WMoO4 (Cm) (at 1.5 GPa) was studied in PBE+D3(BJ), where its volume per atom equals 11.2 Å³/atom. Within PET-OMAD-S+D3(BJ) (machine-learned potential), Bi2SbTe3 (P3m1) (+2% biaxial strain in the (0001) plane) is found to have a volume per atom of 31.2 Å³/atom. Within GGA-PBEsol, Pt<sub>5</sub>Te<sub>4</sub> (P2<sub>1</sub>/c, no. 14) is found to have a volume per atom of 21.3 Å³/atom. TaNb<sub>3</sub>As<sub>2</sub>Bi<sub>2</sub> (Pmm2, no. 25) was studied in GGA-PBEsol, where its volume per atom equals 19.8 Å³/atom. Within MACE-MPA-0 (machine-learned potential), Ca<sub>2</sub>In<sub>2</sub>O<sub>5</sub> (Ima2, no. 46) (-0.5% (001) biaxial strain) is found to have a volume per atom of 14.6 Å³/atom. Within LDA, Mn<sub>2</sub>SnMoO<sub>7</sub> (Cm, no. 8) (-2% (001) biaxial strain) is found to have a volume per atom of 13.1 Å³/atom. NbSeS (P-6m2, no. 187) was studied in rev-vdW-DF2, where its volume per atom equals 21.2 Å³/atom. Within GGA-PBEsol, CaCu5 (P6/mmm) is found to have a volume per atom of 14.6 Å³/atom. Within GGA-PBEsol, SiC (I-4m2, no. 119) is found to have a volume per atom of 10.6 Å³/atom. Measurements on SiC (R3m) find a volume of 10.34 Å³/atom (diffraction). YSc4N5 (C2/m) was studied in r²SCAN, where its volume per atom equals 12.1 Å³/atom. MnCoNi<sub>6</sub> (P4/mmm, no. 123) (+3% (001) biaxial strain) was studied in MEAM (force field), where its volume per atom equals 11.4 Å³/atom. CaZrO3 (P3m1) was studied in rigid-ion Morse (force field), where its volume per atom equals 12.9 Å³/atom. Experimentally, CaZrO3 (Pm-3m) has a volume of 12.99 Å³/atom (diffraction). tetragonal HfO<sub>2</sub> was studied in GGA-PBE, where its volume per atom equals 11.3 Å³/atom. As measured, HfO2 (P21/c) has a volume of 11.53 Å³/atom (diffraction). Within rev-vdW-DF2, GeWS<sub>2</sub>Te<sub>2</sub> (P3m1, no. 156) is found to have a volume per atom of 22.5 Å³/atom. Within GGA-PBEsol, Ag2HgSiTe4 (I-42m) is found to have a volume per atom of 30.6 Å³/atom. Ta<sub>3</sub>MnGa<sub>2</sub>C (Fd-3m, no. 227) was studied in GGA-PBE, where its volume per atom equals 14.1 Å³/atom.